Simulation summary

Compound  Space group  Case  Theory  Remark  Result  measured
A15 BiNb3  -  -  DFT-PBE  -  density ρ 10.44 g cm⁻³; average nearest-neighbor distance ⟨d_NN⟩ 2.766 angstrom; unit-cell edge length a 5.373 angstrom; mean interatomic distance between bismuth and its 12 nearest neighbouring atoms 3.003 angstrom  a = 5.32 Å (A15, high-pressure synthesised)
trigonal Te  P3121  -  DFT-PBE  -  unit-cell edge length a 4.497 angstrom; lattice parameter c 5.942 angstrom; density ρ 6.109 g cm⁻³; average nearest-neighbor distance ⟨d_NN⟩ 2.884 angstrom; separation of the closest pair of atoms 2.884 angstrom  a = 4.457, c = 5.926 Å (α (γSe type), 298 K), density 6.24 g/cm³ (hexagonal (trigonal symmetry), 298 K)
AlP  -  slab model of the (110) surface, about 8 Å thick  revPBE  -  ionization potential 5.72 eV  -
Ta2NbC3  P-3m1  neutral C vacancy (next to 6 Ta), 24-atom cell, from the pure elements  PET-OMAD-S (machine-learned potential)  -  formation enthalpy 0.50 eV  -
CdZn3O4  Pm  Mg substituting for Zn (site 1 of 3), 1 in 12  DFT-PBEsol  -  substitution energy -2.43 eV  -
HInO2(100) surface  Pmn21  6.6 Å film  MACE-MPA-0 (machine-learned potential)  -  surface formation energy 1.06 J m⁻²  -
HfSSe  P3m1  2D slab, 1 layer  hybrid DFT (HSE06)  -  theoretical electronic band gap 1.45 eV  -
vacancy-ordered double perovskite SnRb2Cl6  -  -  PBE0@PBE  -  theoretical lowest direct bandgap 4.625 eV  optical gap 4.42 eV (powder, diffuse reflectance)
Sn3HfS8  Cm  v_S⁰ center (site 1 of 8), 24-atom cell  optB86b-vdW  doubtful  total spin magnetic moment of the cell 0.225 μ_B; largest local spin magnetic moment μ_spin 0.043 μ_B  -
Sb4Se3SI4  Pm  -  PBE+D3(BJ)  -  energy relative to the composition-weighted average of SbSeI and SbSI in their Pnma forms 1.883 meV/atom  -
ordered GaTe0.5Se0.5  P-6m2  -  DFT (LDA)  -  theoretical electronic band gap 0.00 eV  GaTe0.5Se0.5 (alloy, monoclinic, C2/m): band gap 1.8 eV (nanostructure, photoluminescence)
normal spinel SnZn2O4  -  v_Zn⁰ center, 28-atom cell  DFT (r2SCAN)  -  mean radial displacement of the defect's first coordination shell (positive outward) 0.166 angstrom; maximum host-atom displacement 0.257 angstrom  -
NiCoSi4  Pmmn  Co_i⁰ center, 24-atom cell, from the pure elements  DFT-PBEsol  -  formation enthalpy 0.00 eV  -
ordered Cs0.6K0.4Cl(110) surface  P4/mmm  8.6 Å film  DFT-PBE  -  surface formation energy 0.14 J m⁻²  -
beta-Sn3N4  -  -  DFT (r2SCAN)  -  theoretical lowest direct bandgap 0.278 eV  Sn3N4 (γ, spinel, Fd-3m): band gap 1.55 eV
MoW2S5Se  Cm  2D slab, 1 layer  HSE06@PBE  -  theoretical lowest direct bandgap 2.262 eV  -
K2PtC2  P-3m1  (11-20) surface, 5.1 Å film  DFT (r2SCAN)  -  average nearest-neighbor distance ⟨d_NN⟩ 2.007 angstrom; z_max − z_min of the slab's atomic positions 3.240 angstrom; separation of the closest pair of atoms 1.269 angstrom  -
MoW2SiGe5  C2  -  DFT (LDA)  -  energy relative to the composition-weighted average of W2MoSi6 and W2MoGe6 in their C222 forms 15.99 meV/atom  -
ordered Hf0.5Ti0.5SSe  Pm  2D slab, 2 layers  r2SCAN+rVV10  -  E_vac − E_CBM 5.56 eV  -
ordered Mg0.5Zn0.5O(11-20) surface  R3m  8.1 Å film  PBE+D3(BJ)  doubtful: it includes the strain energy of another functional's geometry  surface formation energy 1.52 J m⁻²  -
Zn4ScNaN4  P2/m  -  DFT-PBEsol  -  ΔH_f -0.37 eV atom⁻¹  -
K  -  (111) film, about 12 Å thick, with Cs for the outermost K  DFT (LDA)  doubtful  DOS within ~0.2 eV of E_F 1.043 states/eV per atom  -
Ag3Cu  Pm-3m  -  PET-MAD-S 1.6 (machine-learned potential)  -  mean atomic volume 16.0 Å³/atom  -
TaCu  R-3m  (11-20) surface, 5.5 Å film  DFT-PBEsol  doubtful  DOS within ~0.2 eV of E_F 0.905 states/eV per atom  -
MnNa2N2(11-20) surface  P-3m1  8.9 Å film  DFT (LDA)  doubtful: it includes the strain energy of another functional's geometry  surface formation energy -0.05 J m⁻²  -
CaCu2SnSe4  I-4  Co substituting for Cu (site 1 of 2), 1 in 8  PW91  doubtful: it includes the strain energy of another functional's geometry  substitution energy 0.72 eV  -
scheelite-type CaSeO4  -  v_Se⁰ center, 24-atom cell, from the pure elements  r2SCAN+D3(BJ)  doubtful: it includes the strain energy of another functional's geometry  formation enthalpy 6.76 eV  -
ordered Ga0.5Al0.5BN2  P3m1  -  DFT-PBE  -  hole effective mass (harmonic mean over directions) 0.806 m0; shear modulus (VRH average) 129.5 GPa; modulus of elasticity (Hill average) 328.2 GPa; C11 385.7 GPa; C12 161.9 GPa  -
Mg3Cs3BrCl8  Cm  -  DFT-PBEsol  -  effective mass of electrons 0.39 m0  -
ordered InSe0.5S0.5  P-3m1  2D slab, 3 layers  DFT (LDA)  -  energy of cleavage 0.20 J m⁻²  -
C49 HfSi2  Cmcm  -  MACE-MPA-0 (machine-learned potential)  -  mean atomic volume 16.1 Å³/atom  volume 16.23 Å³/atom (diffraction)
NaLuSSe  I41md  v_S⁰ center, 32-atom cell, from the pure elements  DFT-PBE  -  formation enthalpy 4.45 eV  -